Simulation summary

Task: estimate the MACE-MPA-0 (machine-learned potential) result for lithium metaniobate (R3c) (pressurized to 12 GPa).
Answer: enthalpy relative to the R-3c structure -44.19 meV/atom

Q: What does CHGNet 0.3.0 (machine-learned potential) give for Cu2Si (P63/mmc) (at 6 GPa)?
A: The volume is 11.8 Å³/atom.

Q: What does PET-OMat-S+D3(BJ) (machine-learned potential) give for cubic Y2O3 (Ia-3) (-1.5% biaxial strain in the (001) plane)?
A: The volume is 14.6 Å³/atom.
As measured, unstrained Y2O3 (Ia-3) has a volume of 14.81 Å³/atom (diffraction).

Q: What does GGA-PBE give for FePtMn (Imm2) (remark: not the ground state)?
A: The volume is 14.0 Å³/atom.

Task: estimate the GGA-PBEsol result for cubic tungstic oxide (+2.4% uniaxial strain parallel to [111]) (remark: without LO-TO splitting).
Answer: top optical phonon 602 cm-1

Task: estimate the LAK result for HfWN2 (P-6m2) (ε_biax = +3% in the (0001) plane).
Answer: density of states within about 0.2 eV of the Fermi level 0.300 states/eV per atom and mean Fermi velocity 3.069 10⁵ m/s

Q: What does DFT-LDA give for Ba2AsTaO6 (P4/mmm)?
A: The density of states within about 0.2 eV of the Fermi level is 0.050 states/eV per atom.

Task: estimate the PET-OMat-S (machine-learned potential) result for Hf3ZrCN3 (R3m) (+0.5% uniaxial strain parallel to [0001]).
Answer: energy relative to the unstrained cell 0.286 meV/atom and uniaxial stress, positive in tension 1.547 GPa